Calculated properties

formula & symmetry & system & method & remark & calculated energy band gap [eV] & experiment \\
\hline
rhombohedral BrO₃Tl & R3m & - & HSE06 hybrid DFT & - & 5.31 & - \\
tetragonal AuMoTi₂ (110) surface & P4/mmm & 9.1 Å thick film & HSEsol & - & 0.00 & - \\
trigonal Co₃FeNi₂ (112̄0) surface & P3m1 & 3.7 Å thick film & r2SCAN meta-GGA & - & 0.00 & - \\
cubic Br₆Cs₂Ge & Fm3̄m & - & HISS+SOC & - & 2.48 & - \\
hexagonal PtSiZr (101̄0) surface & P6₃mc & 14.6 Å thick film & HSE06 hybrid DFT & - & 0.00 & - \\
orthorhombic FeLuO₃ (100) surface & Pnma & 5.5 Å thick film & HSE06 hybrid DFT & - & 2.52 & bulk FeLuO3 (orthorhombic perovskite, Pnma): optical gap 2.06 eV (powder, direct-transition Tauc fit, UV-vis absorbance) \\
triclinic CsF₇HI & P1̄ & - & r2SCAN meta-GGA & - & 5.39 & - \\
hexagonal FLaS (112̄0) surface & P6̄m2 & 8.2 Å thick film & HSE06 hybrid DFT & - & 2.95 & bulk FLaS (P4/nmm): optical gap 2.8 eV (at an unstated temperature) \\
tetragonal AlGaPd & I4mm & - & DFT (PBEsol) & - & 0.00 & - \\
orthorhombic Mg₅SSe₄ (010) surface & Immm & 10.8 Å thick film & HSE06 hybrid DFT & - & 2.90 & - \\
TiS3 & P21/m & - & DFT-LDA & doubtful: the gap is so narrow that the bands may be crossed or inverted & 0.09 & band gap 0.9 eV (77 K, photocurrent spectroscopy) \\
Ir2Ni & Immm & (010) surface, 12.9 Å film & HSE06 hybrid DFT & - & 0.00 & - \\
orthorhombic Al₆Ta₅ & Cmmm & - & vdW-DF-cx & - & 0.00 & - \\
Ba2GeBi2 & C2/m & - & sX-LDA & - & 0.00 & - \\
trigonal AgGa₂Pd₂Sc (112̄0) surface & P3̄m1 & 8.8 Å thick film & DFT-LDA & - & 0.00 & - \\
pyrite PdN2 & Pa-3 & (110) surface, 5.1 Å film & r2SCAN meta-GGA & doubtful & 0.00 & - \\